{"formula": "Zr3Si3N8", "sg": "R3", "xc": "MACE-MPA-0 (machine-learned potential)", "volume [Å³/atom]": 11.9}
{"formula": "CoFe", "sg": "Cmmm, orthorhombic", "case": "uniaxially strained by +3% along [100]", "xc": "PBEsol", "lattice constant a [Å]": 2.873, "lattice constant b [Å]": 3.955, "lattice constant c [Å]": 3.910, "density [g/cm³]": 8.580, "mean distance to the nearest neighbour [Å]": 2.426, "shortest distance from Fe to its first shell of neighbours [Å]": 2.426, "measured": "unstrained CoFe (wairauite, Pm-3m): density = 8.2 g/cm³"}
{"formula": "EuNi2As2", "sg": "I4/mmm", "case": "+0.8% biaxial strain in the (001) plane", "xc": "PBE", "lattice constant a [Å]": 4.142, "lattice constant c [Å]": 10.05, "density [g/cm³]": 8.075, "mean distance to the nearest neighbour [Å]": 2.546, "shortest distance from As to its first shell of neighbours [Å]": 2.377, "longest distance from As to its first shell of neighbours [Å]": 2.377, "measured": "unstrained EuNi2As2 (tetragonal ThCr2Si2-type, I4/mmm): a = 4.114, c = 10.091 Å (single crystal, 300 K, diffraction)"}
{"formula": "ordered Sc0.75In0.25N", "sg": "Cmmm, orthorhombic", "case": "(001) in-plane biaxial strain of +2.4%", "xc": "PBE", "hole mass (harmonic mean over directions) [m_e]": 0.359, "energy relative to the unstrained cell [meV/atom]": 16.79, "mean in-plane stress, positive in tension [GPa]": 9.289}
{"formula": "SrI2", "sg": "Fm-3m", "case": "+3% biaxial strain in the (001) plane", "xc": "PBE+D3(BJ)", "remark": "doubtful", "mean electron mass [m_e]": 0.54}
{"formula": "F7Fe3Li3O", "sg": "Cc, monoclinic", "xc": "r²SCAN", "largest spin moment on one atom [μB]": 3.650}
{"formula": "lithium tantalate", "sg": "P4/mbm, tetragonal", "xc": "PBEsol", "energy relative to the R3c structure [meV/atom]": 91.44}
{"formula": "CuAu-ordered Ga2AsP", "sg": "P-4m2", "xc": "PET-MAD-S 1.6 (machine-learned potential)", "volume [Å³/atom]": 21.5}
{"formula": "Ti4NbN5", "sg": "R-3m", "case": "+3% uniaxial strain along [0001], other dimensions held", "xc": "LDA", "theoretical band gap [eV]": 0.00}
{"formula": "Li2PbWO6", "sg": "P4/m", "case": "on the lattice of Li2GeWO6", "xc": "revPBE", "remark": "doubtful", "hole mass (harmonic mean over directions) [m_e]": 1.270}
{"formula": "GeSi2N4", "sg": "Pm", "case": "-1.5% biaxial strain in the (010) plane", "xc": "HSE06@PBE", "theoretical smallest direct gap [eV]": 5.307}
{"formula": "wurtzite gallium phosphide", "xc": "LDA", "elastic constant C33 [GPa]": 201.0, "elastic constant C44 [GPa]": 45.31}
{"formula": "Ta2NbVGe2", "sg": "P3m1", "xc": "PET-OMat-S (machine-learned potential)", "volume [Å³/atom]": 17.6}
{"formula": "zirconium diselenide", "sg": "P-3m1, trigonal", "xc": "PBE+D3(BJ)", "volume [Å³/atom]": 24.3}
{"formula": "AsGa3PSb", "sg": "Cm, monoclinic", "xc": "PBEsol", "theoretical smallest direct gap [eV]": 0.347}
{"formula": "rock-salt GeS", "sg": "Fm-3m", "xc": "r²SCAN", "volume [Å³/atom]": 19.6, "measured": "GeS (Pnma): volume = 20.48 Å³/atom (diffraction)"}